Simulation summary

| Formula | Symmetry | Case | Method | V/N [A^3/atom] | measured |
|---|---|---|---|---|---|
| indium nitride | - | at a pressure of 3 GPa | PET-OMAD-S (machine-learned potential) | 15 | InN (P63mc) at ambient pressure: volume = 15.39 Å³/atom (diffraction) |
| hcp yttrium | - | under biaxial strain of +0.75% in the (11-20) plane | GGA-PBEsol | 32 | unstrained Y (P63/mmc): volume = 33.18 Å³/atom (diffraction) |
| zinc telluride | - | under biaxial strain of -1% in the (110) plane | GGA-PBEsol | 28 | unstrained ZnTe (F-43m): volume = 28.08 Å³/atom (diffraction) |
| B1 calcium selenide | - | at a pressure of 4 GPa | PET-OMAD-S (machine-learned potential) | 24 | - |
| ordered NaInSe1.5S0.5 | Cm | - | LDA | 22 | - |
| 3C-silicon carbide | F-43m | under biaxial strain of +3% in the (110) plane | GFN1-xTB (tight binding) | 12 | unstrained SiC (F-43m): volume = 10.35 Å³/atom (diffraction) |
| rock-salt titanium carbide | - | - | GGA-PBE | 10 | volume = 10.13 Å³/atom (diffraction) |
| delafossite ScCuO2 | R-3m | at 7.5 GPa | rigid-ion Morse (force field) | 12 | ScCuO2 (R-3m) at ambient pressure: volume = 12.75 Å³/atom (diffraction) |